Calculated properties

We ran LDA on a two-dimensional (2D) nanosheet of monoclinic SnGeBi4Te8 in C2/m (2 monolayers) and found that its IP is 5.13 eV. When a (001) slab of monoclinic ZrS2 in P21/c (film 9.3 angstroms in thickness) is calculated with HSE06@PBE, the IP is 5.87 eV. In the lab, ZrS2 (P-3m1) shows an ionisation energy of 6.9 eV (single crystal, (001) face, photoemission threshold). We ran r²SCAN on a two-dimensional (2D) nanosheet of GaTiCl6 and found that its IP is 5.79 eV. We ran HSE06@PBE on a two-dimensional (2D) nanosheet of monoclinic Ga3Se2S in Cm (2 monolayers) (remark: doubtful) and found that its IP is 6.19 eV.